| Crystal | Space group | Case | observed | Theory | V/N [Å³/atom] |
|---|---|---|---|---|---|
| monoclinic Sr2ZrHfO6 (strontium zirconium hafnium oxide) | C2/m, monoclinic | - | - | r2SCAN | 13.8 |
| Sn2Ge3S5 | Immm | - | - | r2SCAN | 21.6 |
| tetragonal In2GaPSb2 | I-4m2, tetragonal | - | - | revTPSS | 29.8 |
| tetragonal Hf3Ga2 intermetallic | P4/mbm, tetragonal | +2% equibiaxial strain in (001) | - | PET-OMAD-S (machine-learned potential) | 19.0 |
| orthorhombic Cu2CdSiSe2Te2 | Fmm2, orthorhombic | -0.75% equibiaxial strain in (100) | - | r2SCAN | 24.9 |
| Al2CoCu2 | I4/mmm | - | - | r2SCAN | 11.9 |
| rhombohedral NiTe2 (nickel telluride) | R-3m, rhombohedral | - | NiTe2 (P-3m1): volume 22.94 Å³/atom (diffraction) | rVV10 | 26.4 |
| anticotunnite Mg2Ge | - | +0.8% equibiaxial strain in (001) | - | PBEsol | 20.1 |